Calculations on a tungsten substitutional on titanium (WTi) (next to 6 Se) in ordered TiS0.5Se1.5 (P3m1, trigonal) (1 of 8 replaced) with PBE+D3(BJ) yield a cell parameter a of 3.388 angstrom, a lattice constant c of 12.17 angstrom, an average bond length at the dopant site (6 nearest neighbors) of 2.536 angstrom and a relative change in volume per atom of -1.197 %.
Calculations on a (11-20)-oriented surface of ordered Mg0.25Zn0.75O (R3m, rhombohedral) (8.1 Å thick film) with DFT (PBEsol) yield a calculated band-gap energy of 1.56 eV. In experiments on Mg0.25Zn0.75O (alloy, P63mc), the band gap is 3.83 eV (film, optical absorption).